First-principles data

DFT (PBE) predicts that rhombohedral Li2IrOsO6 (R-3) (biaxially strained by -2% in the (0001) plane) has an out-of-plane strain ε⊥ for the (0001) orientation of 2.132 %.

DFT-LDA predicts that TaNbW2S8 (Cmmm) has a volume per atom of 18.7 Å³/atom.

DFT (PBEsol) gives trigonal Rb4TiPtBr12 (P-3m1) (biaxially strained by -1.6% in the (0001) plane) a strain energy of 2.344 meV per atom and an average in-plane normal stress (+ tensile, − compressive) of -0.704 GPa.

DFT (PBE) predicts that rhombohedral ZnNi3O4 (R-3m) (biaxially strained by +2% in the (0001) plane) has a maximum site-projected spin moment of 1.335 μ_B.

PBE+D3 gives beta-NaFeO2-type ZnGeN2 (biaxially strained by +2% in the (001) plane) an electron effective mass m* of 0.16 m0.

PBE0 gives trigonal Ca2NH (P-3m1) (uniaxial strain ε = -2% along [0001]) a theoretical bandgap of 3.20 eV.

DFT (PBEsol) predicts that tetragonal MnFe2Al (I4/mmm) (+2% (100) biaxial strain, out-of-plane dimension fixed) has a net magnetization of 0.00 μB/atom. Experimentally, unstrained MnFe2Al (Fm-3m) has a saturation moment per atom of 0.33 μB (spontaneous magnetisation).

SevenNet-l3i5 (machine-learned potential) predicts that orthorhombic ordered GaP0.8As0.2 (Imm2) has an isotropic shear modulus μ (Hill approximation) of 37.16 GPa, a modulus of elasticity (Hill average) of 94.67 GPa, a Poisson's ratio from the Hill-averaged bulk and shear moduli of 0.274, an empirical-model Hv of 5.611 GPa, a polycrystalline longitudinal elastic wave velocity vl of 5.291 km/s and a transverse elastic wave velocity in the polycrystal of 2.953 km/s.

PBEsol+D3(BJ) predicts that a sheet of In2Te3 (-1% biaxial strain in its plane) has a work function φ of 5.10 eV.

optB88-vdW gives tetragonal CoRh2NiAl4 (I4mm) (remark: doubtful: it includes the strain energy of another functional's geometry) an E_f of -0.80 eV/atom.

PET-OMat-S (machine-learned potential) predicts that monoclinic In6AlN2As5 (Cm) (remark: without LO-TO splitting) has a top zone-centre optical mode of 470 cm⁻¹.

DFT (PBEsol) predicts that tetragonal LaCo2B2 (I4/mmm) (biaxially strained by +1.6% in the (001) plane) has a density of electronic states g(E) within roughly 0.2 eV on either side of the Fermi level of 0.437 states/eV per atom, a strain energy of 6.665 meV per atom and an average in-plane normal stress (+ tensile, − compressive) of 5.159 GPa.